DFT results

At the PBEsol level, VMg2O3 (Immm) shows an electron band mass of 0.39 m₀.
According to r2SCAN, distorted-rutile NbO2 (I41/a) has an atomic volume of 11.8 Å^3/atom. Measurements on it find a volume of 11.59 Å³/atom (diffraction).